- Y3AgAl3Si2 (P-62m): HSEsol volume per atom 19.4 Å3/atom
- rhombohedral Al2Zn3S5Se (R3, rhombohedral), -1.5% biaxial strain in the (0001) plane: MACE-MPA-0 (machine-learned potential) volume per atom 21.5 Å3/atom
- tetragonal intermetallic Mg2TiCu (I4/mmm, tetragonal): DFT-r2SCAN volume per atom 17.5 Å3/atom
- SnSiO4 (Cmmm), at 15 GPa: SCAN volume per atom 9.3 Å3/atom
- ε-TiO: DFT-PBEsol volume per atom 10.1 Å3/atom [observed: TiO (Fm-3m): volume 9.11 Å³/atom (diffraction)]
- Sc6NiRu2Ir3 (C2/m): DFT-r2SCAN volume per atom 16.3 Å3/atom
- rhombohedral Al2B4N5P (R3, rhombohedral): PET-OMAD-S (machine-learned potential) volume per atom 8.8 Å3/atom
- Ba2CuO3 (Immm): PET-OMat-S (machine-learned potential) volume per atom 17.6 Å3/atom
- tetragonal Ba2IrAgC (barium iridium silver carbide) (P4/mmm, tetragonal): SOGGA volume per atom 25.3 Å3/atom
- monoclinic Pb5SnSi4Ge2 (Cm, monoclinic): DFT-r2SCAN volume per atom 29.8 Å3/atom
- RhCuTe4 (P2/m), +1.6% uniaxial strain along [100]: DFT-HSE06 volume per atom 25.8 Å3/atom
- rhombohedral SnGe3 (tin germanide) (R-3m, rhombohedral): DFT-HSE06 volume per atom 25.9 Å3/atom